Computed values

r2SCAN predicts that Na3SrNiGe (P-3m1) has a mean absorption of a small sphere in water from 700 to 1350 nm of 7.1 μm² per μm³ and a mean absorption of a small sphere in water from 400 to 700 nm of 77.8 μm² per μm³. PBEsol gives tetragonal ThOTe (P4/nmm) (temperature: 600, doping: 20) a conductivity mass with 10²⁰ electrons per cm³ at 600 K of 0.38 mₑ, a complexity factor with 10²⁰ electrons per cm³ at 600 K of 1.7, a conductivity mass with 10²⁰ holes per cm³ at 600 K of 0.43 mₑ, a complexity factor with 10²⁰ holes per cm³ at 600 K of 1.3 and a two-signed Seebeck coefficient at 600 K of 1 μV/K. DD-r2SCANH with spin-orbit coupling gives SrBeF4 (Pnma) a calculated band gap of 13.6 eV. r2SCAN, of the electrons alone, at long wavelengths gives hexagonal GeI2 (P63mc) a birefringence of 0.581 and a refractive index of 2.694. r2SCAN predicts that CoB (Pnma) has a magnetic moment of 0.0 μB/atom. r2SCAN+D4 gives orthorhombic Zn2Ge2AsP3 (Fmm2) a holes' least distance to the next band, among the states near their edge of 0.13 eV, a hole mass in the lightest direction of 0.11 mₑ, a hole mass in the heaviest direction of 3.53 mₑ, a holes' distance to the next band at their edge of 0.17 eV, a mean mass of the heavier carrier of 0.25 mₑ and a contrast between the electrons' and the holes' directions of 15.3. r2SCAN with spin-orbit coupling predicts that rhombohedral barium lead phosphide (BaPb2P2) (R-3m) has an inversion energy by r2SCAN (negative if inverted) of 0.18 eV. r2SCAN predicts that orthorhombic YNiGa intermetallic (Pnma) has a share of sunlight that a flat surface absorbs of 41 %, a plasmonic quality −ε1/ε2 at 633 nm of 0.18, a reflectance at 633 nm of 57 %, a transmittance of daylight through a film 10 nm thick of 30 %, a contrast of the reflectance between polarisations at 633 nm of 3 points and a redness a* less yellowness b* of -3. r2SCAN gives rhombohedral SrCaNF (R3m) (remark: without LO-TO splitting) a highest zone-center phonon of 459 cm-1. r2SCAN predicts that trigonal rubidium strontium bismuth oxide (RbSrBiO3) (P3) has a formation energy of -2.0 eV/atom. Experiment gives CdS (P63mc) a formation enthalpy of -161.9 kJ/mol (single crystal, 298 K). vdW-DF3-opt2 gives wurtzite CdS (P63mc) a formation energy of -0.7 eV/atom. Experiment gives CsNdO2 (P63/mmc) a volume of 20.03 Å³/atom (diffraction). r2SCAN predicts that hexagonal cesium neodymium oxide (CsNdO2) (P63/mmc) has a volume of 20 Å³/atom. r2SCAN+rVV10 predicts that CsCu3ZnTe3 (R3m) has a volume of 30 Å³/atom. r2SCAN gives monoclinic Rb2LiPS4 (C2/c) a volume of 28 Å³/atom. In experiments on CsF (Fm-3m), the volume is 27.11 Å³/atom (diffraction). r2SCAN predicts that CsCl-type CsF has a volume of 24 Å³/atom. PBE gives trigonal NaMg2As2H (P3m1) a formation energy of -0.4 eV/atom. r2SCAN predicts that RaSrHg (I4mm) has a volume of 44 Å³/atom. r2SCAN predicts that hexagonal PtGa intermetallic (P63/mmc) (element: Ga) has a field gradient Vzz at Ga of 3.10 10²¹ V/m², an asymmetry η of the gradient at Ga of 0.00, a quadrupole coupling of ⁶⁹Ga of 12.81 MHz and a quadrupole resonance frequency of ⁶⁹Ga of 6.40 MHz. Experiment gives Li2AuGe (F-43m) a volume of 14.68 Å³/atom (diffraction). r2SCAN predicts that cubic lithium gold germanide (Li2AuGe) (F-43m) has a volume of 15 Å³/atom. r2SCAN+rVV10 predicts that C40 TaSi2 has a magnetic moment of 0.0 μB/atom. r2SCAN gives langasite-type Ba3Ga2Ge4O14 a hydrostatic piezoelectric coefficient of 0.0 pC/N, a largest piezoelectric shear coefficient of 8.4 pC/N and a largest coupling of a shear thickness vibration of 3.2 %. HSE06 gives triclinic silver indium rhodium fluoride (Ag2InRhF8) (P-1) a calculated least direct gap of 3.26 eV. r2SCAN gives orthorhombic copper indium tin sulfide (Cu3In7Sn2S16) (Pmm2) a magnetic moment of 0.0 μB/atom. r2SCAN predicts that cubic MgPtPb intermetallic (F-43m) has a formation energy of -0.5 eV/atom. r2SCAN+rVV10 predicts that anti-Ruddlesden–Popper Ba4As2O (I4/mmm) (remark: without LO-TO splitting) has a highest zone-center phonon of 258 cm-1. the learned potential PET-MAD, at its own relaxed structure and not DFT's predicts that Mg2InGaN (P3m1) has a volume in a learned potential, at its own relaxed structure of 17.07 Å³ per atom, a formation energy in a learned potential, at its own relaxed structures of -0.445 eV per atom and an energy above rivals in a learned potential, at its own relaxed structures of 65 meV per atom. HSE06 gives cubic tantalum iron arsenide (TaFeAs) (F-43m) a calculated band gap of 1.7 eV. HSE06 with spin-orbit coupling predicts that trigonal Mg2Ga2Se4S (P-3m1) has an inversion energy by HSE06 (negative if inverted) of 1.40 eV, a band gap by HSE06 with spin-orbit coupling of 1.40 eV and a topological band gap by HSE06 of 0.00 eV. r2SCAN's bands fitted to HSE06's (with spin-orbit coupling) predicts that Cs2Ni3S4 (Fddd) (temperature: 600, bands: hse06, doping: 21) has a band gap of the bands used, in HSE06 with spin-orbit coupling, negative for an overlap of 2.44 eV. a calculation of effective masses (r2SCAN on HSE06's structure, without spin-orbit coupling) gives BaSb2O6 (P-31m) a mean hole mass of 4.42 mₑ, a density-of-states mass of the electrons of 0.45 mₑ, an electron mass in the lightest direction of 0.40 mₑ, an electron mass in the heaviest direction of 0.60 mₑ, an electrons' distance to the next band at their edge of 2.91 eV and a density-of-states mass of the holes of 14.67 mₑ. r2SCAN+D4 predicts that Br5Cl (C2) has a magnetic moment of 0.0 μB/atom. r2SCAN gives cubic radium zirconium oxide (RaZrO3) (Pm-3m) a calculated band gap of 3.7 eV.